First-principles data

crystal; space group; functional; bulk modulus B_0 [GPa]; lab value
C11b NbSi2; I4/mmm; DFT-PBEsol; 183; NbSi2 (P6222): bulk modulus = 191.5 GPa (single crystal, resonant ultrasound spectroscopy)
IrBe₂Al; Fm3̄m; DFT-r2SCAN; 189; -
TaCo₄Ga₃; R3̄m; DFT-r2SCAN; 190; -
Pd₆AuSb; Fm3̄m; DFT-r2SCAN; 172; -
Ca₅Zr₃Nb₂C₄O₆; R3̄m; DFT-r2SCAN; 174; -
BeV₂O₆; C2; r²SCAN+U; 19; -
Mg₆TaO₈; Cmme; DFT-r2SCAN; 165; -
Ti6Si2N; P-62m; DFT-PBEsol; 171; -
Li₂LaAlS₄; I4̄2m; DFT-r2SCAN; 61; -
Cd₂Si₃Se₇S; Cm; DFT-r2SCAN; 16; -
BaPbMnReO₆; Imm2; DFT-r2SCAN; 95; -
ordered Ta₀.₂Nb₀.₈C; I4/m; DFT-r2SCAN; 318; -
L10 MgIn; -; r²SCAN+rVV10; 50; -
Ta₄MoReN₄; Cmmm; DFT-r2SCAN; 345; -
ReAl₂; I4/mmm; DFT-r2SCAN; 187; -
SnGe₂Te₃; Cm; r²SCAN+rVV10; 36; -
KNa₂AlF₆; R3; DFT-r2SCAN; 52; -
Ca₂RhVO₆; P2₁/c; r²SCAN+U; 196; -
V₃O₄; I4₁32; DFT-r2SCAN; 162; -
Re₂OsC; P6₃/mmc; DFT-PBEsol; 411; -
In2SiS; P3m1; DFT-r2SCAN; 53; -
Ba₃SrGa₄Al₂O₁₂Te; Cm; DFT-r2SCAN; 79; -
YRu2Si2; I4/mmm; r²SCAN+rVV10; 165; -
ScMg₄Hf₃Ir₈; Pm3̄m; DFT-r2SCAN; 193; -